First-principles data

formula	symmetry	case	expt.	theory	remark	result
Pb3 S2 Se1	P-3m1	-	-	r2SCAN meta-GGA	-	lowest optical phonon at the zone centre (negative if imaginary) 35.54 cm⁻¹
Mg1 O5 Si1 Sn1	Amm2	+2.4% [001] uniaxial strain	-	DFT (PBE)	-	energy relative to the unstrained cell 3.787 meV/atom; uniaxial stress, positive in tension 4.326 GPa
B2 N6 Sc3 Y1	Cm	-1% biaxial strain parallel to (100)	-	DFT (PBEsol)	-	longest distance from B to its first shell of neighbours 1.355 Å; strain normal to the (100) plane 0.684 %
Ti1 W6	Fmmm	-	-	r2SCAN meta-GGA	-	density of states within about 0.2 eV of the Fermi level 0.573 states/eV per atom
dibismuth tritelluride	R-3m	-0.75% biaxial strain parallel to (0001)	unstrained Bi2Te3 (R-3m): volume = 33.95 Å³/atom (diffraction)	PET-OMat-S+D3(BJ) (machine-learned potential)	-	volume 34 Å³ per atom
Sc3AlN4	Pm	+3% uniaxial strain along [100], other dimensions held	-	DFT-LDA	-	calculated band gap 1.3 eV
Ga1 Li2 Pd1	F-43m	-	-	DFT (PBEsol)	without LO-TO splitting	top optical phonon 426 cm⁻¹
ordered AlAs0.75Sb0.25	Cm	+4.5% biaxial strain parallel to (010)	-	SevenNet-0+D3(BJ) (machine-learned potential)	-	energy relative to the unstrained cell 34.38 meV/atom; mean in-plane stress, positive in tension 4.907 GPa
Al1 In1 O8 V4	C2/m	-	-	PBE+U	-	lattice constant a 10.59 Å; lattice constant b 6.035 Å; lattice constant c 10.68 Å; β of the conventional cell 110.6 °
WTeMoO9	P3m1	-	-	DFT (PBE)	-	lattice constant a 5.402 Å; lattice constant c 6.612 Å; density 5.481 g/cm³; mean distance to the nearest neighbour 1.906 Å
Ge1 Si2	P3m1	-	-	Tersoff (force field)	-	volume 21 Å³ per atom
La1 Lu1 O6 Y2	P3m1	-	-	DFT (PBE)	-	lattice constant a 3.711 Å; lattice constant c 11.85 Å; density 6.905 g/cm³; mean distance to the nearest neighbour 2.302 Å; shortest distance from Y to its first shell of neighbours 2.219 Å; longest distance from Y to its first shell of neighbours 2.596 Å